First-principles data

We ran DFT-r2SCAN on CuIn (P6/mmm) and found that its volume per atom is 18.4 Å3/atom.
When AuGa4 (Ccce) is calculated with DFT-r2SCAN, the volume per atom is 18.4 Å3/atom.
Experiment gives PtGe2 (Pnnm) a volume of 17.39 Å³/atom (diffraction). We ran DFT-PBEsol on PtGe2 (Fm-3m) and found that its volume per atom is 18.0 Å3/atom.
When BiO2 (P21/m) is measured, the volume is 23.80 Å³/atom (298 K, diffraction). We ran DFT-r2SCAN on BiO2 (P42/mnm) and found that its volume per atom is 15.3 Å3/atom.
We ran DFT-r2SCAN on Ac2GeF2 (P-3m1) and found that its volume per atom is 25.2 Å3/atom.
Measurements on Sr(IO3)2 (P-1) find a volume of 16.06 Å³/atom (296 K, diffraction). When Sr(IO3)2 (P21) is calculated with DFT-r2SCAN, the volume per atom is 15.9 Å3/atom.
In experiments on CuGaS2 (I-42d), the volume is 18.72 Å³/atom (diffraction). We ran DFT-HSE06 on CuAu-ordered CuGaS2 (P-4m2) (no spin) and found that its volume per atom is 18.9 Å3/atom.
We ran rev-vdW-DF2 on Tl2SnAs2Se6 (P-3) and found that its volume per atom is 28.8 Å3/atom.
We ran r2SCAN+rVV10 on Ca2ReO5(CN) (P1) and found that its volume per atom is 16.0 Å3/atom.
When KTeO2F (Cc) is calculated with DFT-r2SCAN, the volume per atom is 18.7 Å3/atom.
We ran DFT-r2SCAN on BaMn2Bi2 (I4/mmm) and found that its volume per atom is 30.0 Å3/atom.
We ran r2SCAN+rVV10 on Ca2ZnBr6 (Cm) and found that its volume per atom is 30.9 Å3/atom.